{"compound": "AgAlS2", "space_group": "Pna21", "system": "+1.5% uniaxial strain along [001]", "method": "HSE12s", "calculated energy gap [eV]": 3.4, "observed": "unstrained AgAlS2 (I-42d): band gap 3.13 eV (single crystal, room-temperature gap)"}